DFT results

At the DFT-r2SCAN level, an interstitial Cl atom (Cl<sub>i</sub>) in rhombohedral CoMn<sub>3</sub>Si<sub>4</sub> in R3, rhombohedral (remark: with one Si atom pushed out of its site) shows a partial atomic volume of a single added Cl atom of 25.0 Å^3. According to DFT-HSE06, rhombohedral MoO<sub>6</sub>Y<sub>3</sub> in R-3, rhombohedral has a heat of formation of -3.2 eV per atom. According to DFT-r2SCAN, Zr2Fe3Si in P63/mmc has a heat of formation of -0.5 eV per atom. At the DFT-HSE06 level, Al4B6O15 in R3 shows a calculated minimum vertical gap between the valence and conduction bands of 7.93 eV, a density of 2.79 g/cm³ and a decomposition energy ΔE<sub>d</sub> (compound minus competing phases) of -5 meV atom⁻¹. At the HSE06 with spin-orbit coupling where it matters, at 300 K level, cubic La<sub>2</sub>O<sub>4</sub>Sr in Fd-3m, cubic shows a m*<sub>DOS</sub>,e (HSE06) of 0.48 m₀. According to r2SCAN+U, monoclinic Co<sub>36</sub>O<sub>37</sub> in Cm, monoclinic has a mean atomic volume of 12 Å³ per atom. According to DFT-r2SCAN, CrRh2Te4 in C2/m has a compression modulus of 64 GPa. At the RPBE level, the (10-11) surface of rhombohedral Ni<sub>4</sub>Sb<sub>3</sub>Te<sub>5</sub> in R3, rhombohedral (remark: on the Te side of (10−11), next to Ni and Te) shows a RPBE energy of H<sub>2</sub> fragments coadsorbed on neighboring sites of 0.91 eV. At the a learned potential, on slabs that it relaxed and DFT didn't level, orthorhombic BaO<sub>3</sub>Zn<sub>2</sub> in Immm, orthorhombic shows an average surface energy of the equilibrium crystal shape from slabs relaxed with a machine-learned potential rather than DFT of 1.08 J m-2, a percentage area of the dominant form in the equilibrium habit, from slabs optimised with a machine-learned interatomic potential and not DFT of 17 %, a Wulff shape flatness (MLIP-relaxed slabs, no DFT relaxation) of 1.19, an elongation of the Wulff construction from slabs optimized with a machine learning interatomic potential but not with DFT of 1.02 and a Wulff particle sphericity Ψ (surface slabs relaxed by a machine-learning force field, not DFT) of 0.97. According to DFT-r2SCAN, ZrCoZn in Imma has a maximum local magnetic moment of 1.67 μ_B, a magnetization of 0.22 T, an absolute DOS spin polarization at E<sub>F</sub> of 4 % and an E(lowest non-FM order) − E(FM) of 45 meV per magnetic atom. According to DFT-r2SCAN, tetragonal Co<sub>5</sub>Fe<sub>2</sub>Si in P4/mmm, tetragonal has a heat of formation of -0.2 eV per atom. According to DFT-r2SCAN, orthorhombic C<sub>3</sub>NScTi<sub>2</sub>V in Amm2, orthorhombic has a mean atomic volume of 10 Å³ per atom. At the r2SCAN+rVV10 level, monoclinic Cl<sub>9</sub>CsHf<sub>2</sub> in P2/c, monoclinic shows a calculated minimum vertical gap between the valence and conduction bands of 4.39 eV. According to DFT-r2SCAN, the (010) surface of brownmillerite AlCa<sub>2</sub>MnO<sub>5</sub> (remark: on (010), next to Al and O) has a r2SCAN final-state (FS) energy of H<sub>2</sub> split into neighbouring adsorbates of -0.75 eV. At the DFT-r2SCAN level, hexagonal GdGeZn in P6<sub>3</sub>/mmc, hexagonal shows a heat of formation of -0.7 eV per atom. According to DFT-r2SCAN, orthorhombic GaLaOS<sub>2</sub> in Pbcm, orthorhombic has a magnetic moment of 0.0 μB per atom. At the r2SCAN+rVV10 level, tetragonal Gd<sub>4</sub>PbSb<sub>2</sub> in I-42d, tetragonal shows a magnetic moment of 4.3 μB per atom. At the r2SCAN+rVV10 level, tetragonal In<sub>3</sub>Pb<sub>3</sub>Tb<sub>2</sub> in P4mm, tetragonal shows a density of 10.22 g/cm³, a decomposition energy ΔE<sub>d</sub> (compound minus competing phases) of 9 meV atom⁻¹ and a D(E<sub>F</sub>) of 0.47 per eV per atom. According to DFT-r2SCAN, tetragonal GeHfTa in I4/mmm, tetragonal has a compression modulus of 167 GPa. According to revTPSS, CGaMo<sub>2</sub> MAX phase has a density of 8.70 g/cm³ and a D(E<sub>F</sub>) of 0.55 per eV per atom. Experimentally, it has a density of 8.79 g/cm³ (theoretical density from lattice parameters). At the DFT-PBEsol level, the (110) surface of tetragonal N<sub>3</sub>YZr<sub>2</sub> in I4/mmm, tetragonal shows a specific surface energy of 1.4 J m-2. At the DFT-r2SCAN level, Sc3Ni4Ge4 in Immm shows a density of 6.67 g/cm³, a decomposition energy ΔE<sub>d</sub> (compound minus competing phases) of -22 meV atom⁻¹, a cohesive energy of 4.96 eV per atom and a D(E<sub>F</sub>) of 0.46 per eV per atom. According to r2SCAN+rVV10, without spin-orbit coupling, over all directions, triclinic cadmium pyrophosphate (Cd<sub>2</sub>P<sub>2</sub>O<sub>7</sub>) in P-1, triclinic has an electron band mass of 0.43 m₀. At the optB86b-vdW level, moncheite (platinum ditelluride) shows a mean atomic volume of 25 Å³ per atom. Experimentally, it has a volume of 24.43 Å³/atom (diffraction). According to r2SCAN+rVV10, the (10-11) surface of Sc2BiSe in P-6m2 has a specific surface energy of 1.0 J m-2. At the r2SCAN+U level, monoclinic F<sub>32</sub>Ni<sub>3</sub>SnY<sub>8</sub> in C2/m, monoclinic (remark: the magnetic order is undecided) shows a magnetic moment of 0.0 μB per atom. At the DFT-r2SCAN level, a dilute Bi impurity in orthorhombic divanadium carbide (V<sub>2</sub>C) in Pbcn, orthorhombic shows a solution energy of Bi relative to its pure element of 5.70 eV, an enthalpy of solution of Bi at saturation of 5.70 eV and a ΔV<sub>rel</sub>(Bi) of 10.3 Å^3. According to r2SCAN+rVV10, monoclinic IrO<sub>48</sub>Ru<sub>11</sub> in C2, monoclinic has a density of 3.99 g/cm³, a decomposition energy ΔE<sub>d</sub> (compound minus competing phases) of 113 meV atom⁻¹ and a cohesive energy of 4.28 eV per atom. At the RPBE level, a (10-14)-oriented surface of Er2CO in R-3m (remark: on (10−14), next to C and Er) shows a RPBE energy barrier for dissociative chemisorption of H<sub>2</sub>(g) of 0.24 eV, a RPBE transition-state energy for H<sub>2</sub> dissociation of 0.24 eV and a RPBE energy of H<sub>2</sub> fragments coadsorbed on neighboring sites of -0.78 eV. According to HSE06+D3, Rb2Cd3SnP4 in Cm has a calculated minimum vertical gap between the valence and conduction bands of 0.18 eV, a calculated fundamental gap including spin–orbit effects of 0.18 eV, a density of 4.86 g/cm³ and a decomposition energy ΔE<sub>d</sub> (compound minus competing phases) of 2 meV atom⁻¹. According to r2SCAN+rVV10, the (110) surface of pyrochlore cadmium pyrotantalate (against: water) (remark: a learned potential puts a cut that couldn't be used 0.35 J/m² lower) has a depth of the valence band maximum below the vacuum level in semilocal DFT of 5.27 eV and an electron affinity E<sub>ea</sub> calculated with a semilocal XC functional of 2.66 eV. According to DFT-r2SCAN, orthorhombic Au<sub>3</sub>Ca<sub>2</sub>La in Cmmm, orthorhombic has a magnetic moment of 0.0 μB per atom.